NbMn2 [I4/mmm] by r²SCAN+rVV10 => E_f -0.01 eV per atom; vs expt.: NbMn2 (P63/mmc): formation enthalpy -45.2 kJ/mol (at 298 K, by drop calorimetry)
AlOs3Si2Zr3 [P-62m] by r²SCAN => B0 211 GPa
GeMnO4 [Pmma] by HSE06 => computed direct gap Eg^dir 1.93 eV
O3Y2 [P6122] by r²SCAN => crystal density 3.67 g/cm³, atomisation energy per atom 6.89 eV per atom; vs expt.: O3Y2 (Ia-3): cohesive energy 7.257 eV per atom (heats of formation); O3Y2 (cubic, Ia-3): density 5.03 g/cm³ (X-ray density)
P2PtSY2 [R-3m] by r²SCAN+rVV10 => magnetic moment per atom 0.00 μB/atom
Li7Nb2O9 [P-1] by r²SCAN => crystal density 3.78 g/cm³, decomposition energy ΔEd (compound minus competing phases) 53 meV per atom, atomisation energy per atom 5.20 eV per atom
BiPb2Se4Tl [P4/mmm], (210) facet by r²SCAN+rVV10 => γ_surf 0.35 J m⁻²
GaMo3O6 [Ia-3] by r²SCAN+U => E_f -1.88 eV per atom
Co5Ni [P-62m], double counting: fixed, bands: r2scan, kelvin: 300 by r²SCAN+DMFT at 300 K with a fixed double counting, paramagnetic => band gap of the paramagnetic state from DMFT 0.0 eV, largest long-lived local moment along one axis in paramagnetic DMFT 0.50 μ_B, maximum root-mean-square z component of the instantaneous local moment in DMFT 1.56 μ_B
CoPV [Pnma], double counting: fixed, kelvin: 600 by PBEsol+DMFT at 600 K with a fixed double counting, paramagnetic => band gap of the paramagnetic state from DMFT 0.0 eV, DMFT mass renormalization 1.60, linear specific-heat coefficient γ (DMFT, per f.u.) 12.9 mJ/(mol K²), largest long-lived local moment along one axis in paramagnetic DMFT 0.50 μ_B, maximum root-mean-square z component of the instantaneous local moment in DMFT 1.94 μ_B
Nb2Fe [P-3m1] by r²SCAN => shear modulus 39 GPa, Young's modulus (Y) 109 GPa
Ru5Ta3 [C2/m], spin-restricted by r²SCAN => atomic volume 15.2 Å^3/atom